First-principles data

With HSE06, we obtain for PuCsBS4 (#2) a theoretical minimum direct band gap of 1.36 eV.
Calculations on Zr3SbSe8 (#166) with r2SCAN+rVV10 yield an intraband plasma frequency of 1.78 eV, a √⟨v_F²⟩ of 4.26 ×10⁵ m/s, a resistivity–mean free path product (ρλ) of 68.1 ×10⁻¹⁶ Ω m², a ħω_p,min of 0.45 eV, a ħω_p (max) of 2.16 eV and a ρλ product along the best axis of 46.5 ×10⁻¹⁶ Ω m².
With r²SCAN, we obtain for SrB2O4 (strontium metaborate) (#66) a mean atomic volume of 10.7 Å3/atom. As measured, SrB2O4 (Pbcn) has a volume of 12.26 Å³/atom (293 K, diffraction).
Calculations on AlMnCr2 (#99) with r²SCAN yield a net magnetic moment μ of 0.75 μB/atom.
Calculations on AlCuPtPd (#216) with r²SCAN yield a mean atomic volume of 13.7 Å3/atom.
Calculations on KInPuCl5 (P-1) with r2SCAN+rVV10 yield a VB1–VB2 splitting in the spin channel of the VBM of 0.03 eV and an absolute energy difference between the majority- and minority-spin VBMs of 1.20 eV.
Calculations on GaHgNa2F8 (#65) with r²SCAN yield an unsigned on-site spin magnetic moment (Hg, w/ SOC) of 0.31 μB.
With HSE06, we obtain for PuNaCs2F6 (#225) a theoretical minimum direct band gap of 4.10 eV.
Calculations on AgBiP2O7 (P21/c) with HSE06 yield a theoretical band gap E_g of 4.78 eV.
Calculations on PtYbP (#187) with r²SCAN yield an occupation n_5d per Yb atom of 1.8, an occupation n_4f per Yb atom of 13.6, a band center ε_4f − E_F of occupied Yb states of -0.65 eV, an occupation n_5d per Pt atom of 8.9, a band center ε_5d − E_F of occupied Pt states of -3.93 eV and an occupation n_3p per P atom of 3.7.
With r2SCAN+U+rVV10, we obtain for MnTl2K2Cl6 (#12) a net magnetic moment μ of 0.00 μB/atom.
With r²SCAN, we obtain for In3SrBa2 (#65) a formation energy per atom of -0.53 eV/atom.